Computed values

Task: estimate the PBEsol result for HfWN (space group P3m1) (on the lattice of HfWC).
Answer: phonon-limited basal-plane resistivity at room temperature 28.41 μΩ cm, phonon-limited electrical resistivity ρc at room temperature 20.08 μΩ cm, λep 0.583 and mean free path of electrons at room temperature 4.937 nm

Q: What does PBEsol give for Ru2Ir (space group P-3m1)?
A: The phonon-limited basal-plane resistivity at room temperature is 7.153 μΩ cm, the phonon-limited electrical resistivity ρc at room temperature is 10.71 μΩ cm, the λep is 0.579 and the mean free path of electrons at room temperature is 6.079 nm.

Q: What does r2SCAN give for TiTaNb2 (space group P4mm) (fixed TiTaW2 cell) (remark: doubtful)?
A: The phonon-limited basal-plane resistivity at room temperature is 36.34 μΩ cm, the phonon-limited electrical resistivity ρc at room temperature is 54.78 μΩ cm, the λep is 1.844 and the mean free path of electrons at room temperature is 1.393 nm.

Task: estimate the r2SCAN result for MoP (space group P-6m2) (at a pressure of 2 GPa).
Answer: phonon-limited basal-plane resistivity at room temperature 12.13 μΩ cm, phonon-limited electrical resistivity ρc at room temperature 8.821 μΩ cm, λep 0.276 and mean free path of electrons at room temperature 10.95 nm

Task: estimate the PBEsol result for D022 TaAl3 (space group I4/mmm) (at a pressure of 9 GPa) (remark: doubtful).
Answer: phonon-limited basal-plane resistivity at room temperature 18.93 μΩ cm, phonon-limited electrical resistivity ρc at room temperature 18.25 μΩ cm, λep 0.091 and mean free path of electrons at room temperature 38.44 nm
Experiment gives TaAl3 (I4/mmm) at ambient pressure a resistivity of 141.9 μΩ cm.

Task: estimate the PBEsol result for AgAl (space group P3m1).
Answer: phonon-limited basal-plane resistivity at room temperature 8.773 μΩ cm, phonon-limited electrical resistivity ρc at room temperature 9.350 μΩ cm, λep 0.421 and mean free path of electrons at room temperature 14.88 nm

Q: What does PBEsol give for hcp Y (space group P63/mmc)?
A: The phonon-limited basal-plane resistivity at room temperature is 71.15 μΩ cm, the phonon-limited electrical resistivity ρc at room temperature is 32.77 μΩ cm, the λep is 0.671 and the mean free path of electrons at room temperature is 2.159 nm.
Experimentally, it has a resistivity of 72.5 μΩ cm (in the basal plane, 295 K, handbook value), a resistivity of 35 μΩ cm (α, hcp, along c, 298 K) and an electron–phonon coupling constant of 0.3 (α).

Task: estimate the r2SCAN result for Ti2Ag (space group I4/mmm).
Answer: phonon-limited basal-plane resistivity at room temperature 25.71 μΩ cm, phonon-limited electrical resistivity ρc at room temperature 17.78 μΩ cm, λep 0.306 and mean free path of electrons at room temperature 7.444 nm

Q: What does PBEsol give for ScAuGe (space group P63mc) (at a pressure of 2.5 GPa) (remark: doubtful)?
A: The phonon-limited basal-plane resistivity at room temperature is 40.41 μΩ cm, the phonon-limited electrical resistivity ρc at room temperature is 116.4 μΩ cm, the λep is 0.307 and the mean free path of electrons at room temperature is 48.03 nm.
Measurements on ScAuGe (P63mc) at ambient pressure find a resistivity of 60 μΩ cm (polycrystal, 300 K).

Q: What does PBEsol give for Mo (space group Im-3m) (biaxially strained by +0.8% in the (001) plane)?
A: The phonon-limited basal-plane resistivity at room temperature is 5.581 μΩ cm, the phonon-limited electrical resistivity ρc at room temperature is 5.527 μΩ cm, the λep is 0.439 and the mean free path of electrons at room temperature is 12.31 nm.
Experiment gives Mo (bcc, Im-3m) an electron–phonon coupling constant of 0.41 (by McMillan's formula, Coulomb pseudopotential taken as 0.13). Experiment gives unstrained Mo (bcc, Im-3m) a resistivity of 5.4 μΩ cm (ideal (bulk) value) and a resistivity of 5.2 μΩ cm (273 K).

Q: What does r2SCAN give for fcc Cu (-2.4% (001) biaxial strain, out-of-plane dimension fixed)?
A: The phonon-limited basal-plane resistivity at room temperature is 1.498 μΩ cm, the phonon-limited electrical resistivity ρc at room temperature is 1.490 μΩ cm, the λep is 0.113 and the mean free path of electrons at room temperature is 44.21 nm.
In the lab, unstrained Cu (Fm-3m) shows an electron–phonon coupling constant of 0.13 (tunnelling). In the lab, unstrained Cu (fcc, Fm-3m) shows a resistivity of 1.7 μΩ cm (298 K) and a resistivity of 1.7 μΩ cm (bulk).

Q: What does r2SCAN give for body-centered cubic Li (-2.25% (111) biaxial strain, out-of-plane dimension fixed)?
A: The phonon-limited basal-plane resistivity at room temperature is 10.12 μΩ cm, the phonon-limited electrical resistivity ρc at room temperature is 10.83 μΩ cm, the λep is 0.471 and the mean free path of electrons at room temperature is 12.53 nm.
In experiments on unstrained Li (Im-3m), the resistivity is 8.55 μΩ cm (273 K, conductivity) and the resistivity is 8.55 μΩ cm (DC). In experiments on unstrained Li (phase not stated), the electron–phonon coupling constant is 0.45 (point-contact (transport-like) lambda, free-electron model, point-contact spectroscopy).

Task: estimate the PBEsol result for L10 PdZn (space group P4/mmm).
Answer: phonon-limited basal-plane resistivity at room temperature 4.808 μΩ cm, phonon-limited electrical resistivity ρc at room temperature 2.626 μΩ cm, λep 0.165 and mean free path of electrons at room temperature 31.67 nm

Q: What does PBEsol give for LaPt5 (space group P6/mmm)?
A: The phonon-limited basal-plane resistivity at room temperature is 30.00 μΩ cm, the phonon-limited electrical resistivity ρc at room temperature is 13.94 μΩ cm, the λep is 0.433 and the mean free path of electrons at room temperature is 5.179 nm.

Task: estimate the PBEsol result for AlB2-type ScB2.
Answer: phonon-limited basal-plane resistivity at room temperature 7.458 μΩ cm, phonon-limited electrical resistivity ρc at room temperature 8.712 μΩ cm, λep 0.303 and mean free path of electrons at room temperature 13.80 nm
Experimentally, it has a resistivity of 15 μΩ cm (295 K) and a resistivity of 55 μΩ cm.

Q: What does PBEsol give for PtCu3 (space group P-6m2) (remark: doubtful)?
A: The phonon-limited basal-plane resistivity at room temperature is 2.920 μΩ cm, the phonon-limited electrical resistivity ρc at room temperature is 4.029 μΩ cm, the λep is 0.157 and the mean free path of electrons at room temperature is 25.97 nm.
Experiment gives PtCu3 (disordered fcc (A1), Fm-3m) a resistivity of 1.8 μΩ cm (298 K, phonon part only, residual resistivity subtracted).

Q: What does r2SCAN give for fluorite-type NiSi2 (uniaxial [001] strain of -2.25%)?
A: The phonon-limited basal-plane resistivity at room temperature is 11.16 μΩ cm, the phonon-limited electrical resistivity ρc at room temperature is 12.37 μΩ cm, the λep is 0.269 and the mean free path of electrons at room temperature is 14.16 nm.
In the lab, unstrained NiSi2 (Fm-3m) shows a resistivity of 50 μΩ cm (approximate value, silicide formed at 750 C) and a resistivity of 50 μΩ cm (approximate).

Q: What does PBEsol give for AlB2-type HfB2 (space group P6/mmm)?
A: The phonon-limited basal-plane resistivity at room temperature is 4.401 μΩ cm, the λep is 0.122 and the mean free path of electrons at room temperature is 49.18 nm.
In experiments on HfB2 (P6/mmm), the resistivity is 10 μΩ cm.

Task: estimate the PBEsol result for TaTiC2 (space group P4/mmm).
Answer: phonon-limited basal-plane resistivity at room temperature 13.86 μΩ cm, phonon-limited electrical resistivity ρc at room temperature 13.11 μΩ cm, λep 0.476 and mean free path of electrons at room temperature 7.160 nm

Task: estimate the PBEsol result for Hf2CN (space group R3m).
Answer: phonon-limited basal-plane resistivity at room temperature 16.16 μΩ cm, phonon-limited electrical resistivity ρc at room temperature 14.45 μΩ cm, λep 0.287 and mean free path of electrons at room temperature 10.49 nm

Q: What does PBEsol give for fluorite-type LaH2 (space group Fm-3m) (-1.5% (001) biaxial strain, out-of-plane dimension fixed)?
A: The phonon-limited basal-plane resistivity at room temperature is 15.23 μΩ cm, the phonon-limited electrical resistivity ρc at room temperature is 16.04 μΩ cm, the λep is 0.197 and the mean free path of electrons at room temperature is 10.81 nm.
Experiment gives unstrained LaH2 (Fm-3m) a resistivity of 30 μΩ cm (295 K).

Q: What does r2SCAN give for TaAgCuAl (space group P4mm)?
A: The phonon-limited basal-plane resistivity at room temperature is 9.437 μΩ cm, the phonon-limited electrical resistivity ρc at room temperature is 15.37 μΩ cm and the mean free path of electrons at room temperature is 14.46 nm.

Q: What does r2SCAN give for purple gold (AuAl2) (biaxially strained by +2% in the (001) plane)?
A: The phonon-limited basal-plane resistivity at room temperature is 6.298 μΩ cm, the phonon-limited electrical resistivity ρc at room temperature is 6.564 μΩ cm, the λep is 0.363 and the mean free path of electrons at room temperature is 17.73 nm.
Experiment gives unstrained AuAl2 (Fm-3m) a resistivity of 8 μΩ cm. Experiment gives unstrained AuAl2 (face-centred cubic, Fm-3m) a resistivity of 7.9 μΩ cm.

Q: What does r2SCAN give for rocksalt TiC (biaxially strained by -1.2% in the (001) plane)?
A: The phonon-limited basal-plane resistivity at room temperature is 10.66 μΩ cm, the phonon-limited electrical resistivity ρc at room temperature is 11.60 μΩ cm, the λep is 0.197 and the mean free path of electrons at room temperature is 24.88 nm.
In experiments on unstrained TiC (Fm-3m), the resistivity is 50 μΩ cm (293 K, density 4.5 g/cm3) and the resistivity is 68.2 μΩ cm (298 K, 100% dense).